Simulation summary

At the GFN1-xTB (tight binding) level, ordered Sn₀.₅Ge₀.₅ [C2/m] (biaxially strained by +1.5% in the (010) plane) (remark: without LO-TO splitting) shows a top zone-centre optical mode of 198 1/cm.

According to PET-OMAD-S (machine-learned potential), Ga₃AlAs₂Sb₂ [Pmm2] (remark: without LO-TO splitting) has a top zone-centre optical mode of 346 1/cm.

According to Stillinger-Weber (force field), CdHgSSe [P3m1] (+2% biaxial strain parallel to (0001), zero out-of-plane strain) (remark: without LO-TO splitting) has a top zone-centre optical mode of 345 1/cm.

At the GGA-PBE level, cubic perovskite KZnF₃ (remark: without LO-TO splitting) shows a top zone-centre optical mode of 376 1/cm. Experiment gives it a highest zone-centre phonon of 408.1 cm⁻¹ (single crystal, infrared reflectivity at room temperature).

At the PET-OMat-S (machine-learned potential) level, NiAl [R-3m] (biaxially strained by +1.6% in the (0001) plane) (remark: without LO-TO splitting) shows a top zone-centre optical mode of 334 1/cm.

According to MACE-MPA-0 (machine-learned potential), ScFeBC [P4mm] (remark: without LO-TO splitting) has a top zone-centre optical mode of 1049 1/cm.

At the GGA-PBE level, scheelite-type KTcO₄ (pressurized to 9 GPa) (remark: without LO-TO splitting) shows a top zone-centre optical mode of 945 1/cm.

According to SevenNet-l3i5 (machine-learned potential), MnFe2PdB2 [Cmm2] (remark: without LO-TO splitting) has a top zone-centre optical mode of 551 1/cm.

According to MACE-MPA-0 (machine-learned potential), PtSe [P4₂/mmc] (in the PtS lattice) (remark: without LO-TO splitting) has a top zone-centre optical mode of 330 1/cm.

At the PBE+D3(BJ) level, 2H-WSSe [P63mc] (+3% shear strain between [1-100] and [11-20]) (remark: without LO-TO splitting) shows a top zone-centre optical mode of 416 1/cm. In experiments on WSSe (Janus 2H-type monolayer, P3m1), the highest zone-centre phonon is 420 cm⁻¹ (monolayer, 298 K, Raman).

According to PET-MAD-S 1.6 (machine-learned potential), W₂Mo [P-3m1] (+3% biaxial strain parallel to (0001), zero out-of-plane strain) (remark: without LO-TO splitting) has a top zone-centre optical mode of 175 1/cm.

According to PET-OMAD-S (machine-learned potential), MgCd₂SSe₂ [Imm2] (remark: without LO-TO splitting) has a top zone-centre optical mode of 330 1/cm.

At the r²SCAN level, rocksalt InSb (remark: without LO-TO splitting) shows a top zone-centre optical mode of 100 1/cm. As measured, InSb (zinc blende, F-43m) has a highest zone-centre phonon of 180 cm⁻¹ (Raman spectroscopy).

According to MACE-MPA-0+D3(BJ) (machine-learned potential), InGaAl₂N₄ [P-42m] (remark: without LO-TO splitting) has a top zone-centre optical mode of 686 1/cm.

At the Stillinger-Weber (force field) level, ordered Hg₀.₅Zn₀.₅S [P3m1] (under uniaxial strain of +1.5% in the [11-20] direction) (remark: without LO-TO splitting) shows a top zone-centre optical mode of 449 1/cm.

At the MACE-MPA-0 (machine-learned potential) level, MgSc [Pm-3m] (in the MgEr lattice) (remark: without LO-TO splitting) shows a top zone-centre optical mode of 196 1/cm.

According to PET-OMAD-S+D3(BJ) (machine-learned potential), Ir₂ZnB₂ [I4/mmm] (biaxially strained by -3.6% in the (001) plane) (remark: without LO-TO splitting) has a top zone-centre optical mode of 743 1/cm.

According to PET-MAD-S 1.6 (machine-learned potential), Au2ZnGeS4 [I-42m] (remark: without LO-TO splitting) has a top zone-centre optical mode of 334 1/cm.

At the SevenNet-l3i5 (machine-learned potential) level, TaSbO₅ [Amm2] (remark: without LO-TO splitting) shows a top zone-centre optical mode of 857 1/cm.

At the SevenNet-0 (machine-learned potential) level, AlAg [R-3m] (remark: without LO-TO splitting) shows a top zone-centre optical mode of 265 1/cm.

At the GGA-PBEsol level, ThCu₂Pb₂ [P4/nmm] (remark: without LO-TO splitting) shows a top zone-centre optical mode of 219 1/cm.

According to SevenNet-l3i5 (machine-learned potential), BiNbSb2O10 [Pm] (remark: without LO-TO splitting) has a top zone-centre optical mode of 801 1/cm.

At the MACE-MPA-0 (machine-learned potential) level, TlInS₂-III (+2% biaxial strain parallel to (11-20), zero out-of-plane strain) (remark: without LO-TO splitting) shows a top zone-centre optical mode of 267 1/cm.

According to GGA-PBE, InBSb₂ [R3m] (remark: without LO-TO splitting) has a top zone-centre optical mode of 496 1/cm.